| Compound | Symmetry | System | Functional | Mean atomic volume [Å^3/atom] | expt. |
|---|---|---|---|---|---|
| antimony | Pm-3m | under an applied pressure of 1.5 GPa | GGA-PBE | 29.3 | Sb (Pm-3m) at ambient pressure: volume = 31.55 Å³/atom (diffraction) |